First-principles data

Co₂AsSb(010) surface (space group Cm), 16.4 Å film
functional: r2SCAN meta-GGA
remark: doubtful: it includes the strain energy of another functional's geometry
surface energy: 1.24 J/m2

In2AsO5 (space group P-1)
functional: MACE-MPA-0 (machine-learned potential)
volume: 13.9 Å³/atom

Hf₂ZrPtS₈, two-dimensional (2D) nanosheet
functional: r2SCAN meta-GGA
electron affinity: 5.38 eV

SnPbSi₄C₃Ge₃ (space group Cm)
functional: DFT (PBE)
remark: doubtful: it includes the strain energy of another functional's geometry
energy of mixing from Sn2Si4C3Ge3 and Pb2Si4C3Ge3 in the Cm structure: 103.2 meV/atom

HgTe(110) surface (space group F-43m), 6.9 Å film
functional: DFT (PBEsol)
ionization energy: 4.88 eV
measured: HgTe (F-43m): ionisation energy 5.5 eV (photoelectric threshold)

CsGaS₂-mC16(001) surface, 5.5 Å film
functional: MACE-MPA-0+D3(BJ) (machine-learned potential)
surface energy: 0.47 J/m2

CdMg3O4 (space group Amm2)
functional: DFT (PBE)
remark: doubtful: it includes the strain energy of another functional's geometry
energy of formation: -2.17 eV/atom

LaYNb₂O₈ (space group C2), Mo_Nb defect (site 2 of 2), 1 in 4
functional: DFT (PBEsol)
net spin moment of the cell: 1 μB

Pt₂Si(101) surface (space group I4/mmm), 6.6 Å film
functional: DFT (PBEsol)
work function: 5.06 eV
measured: Pt2Si (I4/mmm): work function 5.17 eV (photoemission in ultrahigh vacuum)

SnGePI (space group Pmn2₁), two-dimensional (2D) nanosheet, 2 layers
functional: HSE06@PBE
electron affinity: 3.99 eV

CsCl-type CoSi (space group Pm-3m), (110) surface, 5.8 Å film
functional: DFT (PBE)
net moment: 0.11 μB/atom

L10 MnGa(110) surface (space group P4/mmm), 15.1 Å film
functional: DFT (PBE)
remark: doubtful: it includes the strain energy of another functional's geometry
surface energy: 1.36 J/m2

AlCl₃, V_Cl (q = 0) defect in a sheet, 32-atom cell
functional: DFT (PBEsol)
ionization energy: 4.90 eV

delafossite CuInO2 (space group R-3m), neutral In-on-Cu antisite, under -2% of biaxial strain in the (0001) plane, 28-atom cell, from the pure elements
functional: PET-OMat-S (machine-learned potential)
defect formation energy: 0.28 eV

Mg2GeSiN4 (space group P21)
functional: DFT (PBEsol)
lattice constant a: 5.393 Å
lattice constant b: 5.076 Å
lattice constant c: 6.555 Å

Ge₆SiC (space group P3m1), Ga_Si defect, 1 in 4
functional: DFT (PBE)
density of states within about 0.4 eV of the Fermi level: 0.138 states/eV per atom

Na₄SrCaV₈O₂₄ (space group P422)
functional: PET-OMAD-S+D3(BJ) (machine-learned potential)
transverse speed of sound in a polycrystal: 2.912 km/s
elastic Debye temperature: 402.4 K

Ta3Nb2Si3C2 (space group Imm2)
functional: DFT (PBEsol)
volume: 14.3 Å³/atom

ZnSiBi₂(11-20) surface (space group R3m), 6.8 Å film
functional: DFT (PBE)
density of states within about 0.2 eV of the Fermi level: 0.520 states/eV per atom

corundum-type In₂O₃, Ge_In defect, 1 in 12
functional: DFT (PBEsol)
lattice constant a: 5.483 Å
lattice constant c: 14.47 Å
mean distance from the doped site to its 6 nearest neighbours: 1.979 Å
change in volume per atom: -1.173 %

WRu (space group Amm2)
functional: DFT (PBE)
volume: 15.1 Å³/atom

In₂CTe (space group R3m)
functional: DFT (PBEsol)
remark: doubtful
density of states within about 0.2 eV of the Fermi level: 0.017 states/eV per atom

LaC₂, (110)-oriented film, about 14 Å thick, with Ce for the outermost La
functional: r2SCAN meta-GGA
net moment: 0.14 μB/atom

CdZn2S2Se (space group P3m1)
functional: r2SCAN meta-GGA
calculated widest gap near the Fermi level: 1.241 eV
calculated gap between filled and empty levels: 1.241 eV

MgZnO₂ (space group P3m1), V_Zn (q = 0) defect (site 1 of 2), 32-atom cell
functional: DFT (PBE)
net spin moment of the cell: 1.969 μB
largest spin moment on one atom: 0.368 μB

ScCoSi (space group Pnma)
functional: DFT (PBEsol)
calculated band gap: 0.00 eV

AlBP₂ (space group P-4m2)
functional: DFT (PBEsol)
highest zone-centre vibration of the computed cell: 667.0 cm⁻¹

Ge₂STe (space group Cm)
functional: r2SCAN meta-GGA
remark: doubtful: it includes the strain energy of another functional's geometry
energy of formation: -0.08 eV/atom

SnCdSeTe (space group R3m), Sn_Se (q = 0) defect, 28-atom cell
functional: RPBE
density of states within about 0.4 eV of the Fermi level: 0.217 states/eV per atom

Zr₃CN₂(001) surface (space group Immm), 14.6 Å film
functional: PET-OMat-S (machine-learned potential)
surface energy: 2.08 J/m2

KLaC₂O₆ (space group Cm)
functional: MACE-MPA-0+D3(BJ) (machine-learned potential)
remark: without LO-TO splitting
top optical phonon: 1603 cm-1

TlIn₂I₃, two-dimensional (2D) nanosheet
functional: r2SCAN meta-GGA
ionization energy: 5.10 eV